First-principles data

crystal, space group, system, theory, result, lab value
trigonal ordered In₀.₂₅Ga₀.₇₅N, No. 156, "Sn at the Ga position (site 3 of 3), substituted fraction x = 1/12", MACE-MPA-0 (machine-learned potential), substitution energy 1.5 eV, -
α-quartz SiO₂, No. 154, -, r2SCAN meta-GGA, average volume per atom 13 Å^3/atom, volume 12.56 Å³/atom (diffraction)